Hf$_{4}$Zr$_{4}$C$_{3}$N$_{5}$ (No. 8), [100]–[010] shear strain: +5.4% / revPBE / D(E) averaged from about 0.4 eV below to about 0.4 eV above E$_{F}$: 0.258 states/eV per atom
hcp Mg (P63/mmc), at 0.5 GPa / PET-MAD-S 1.6 (machine-learned potential) / volume: 22.5 Å³ per atom [experimental value: Mg (P63/mmc) at ambient pressure: volume = 23.24 Å³/atom (diffraction)]
ScInAl2O6 (P-3m1) / MACE-MPA-0 (machine-learned potential) / bulk modulus B: 187 GPa
ordered Sn$_{0.5}$Ge$_{0.5}$O$_{2}$ (No. 65), [100]–[001] shear strain: +1.5% / MACE-MPA-0 (machine-learned potential) / wavenumber of the lowest-lying optical phonon at the Brillouin zone centre (negative if imaginary): 123.5 cm^-1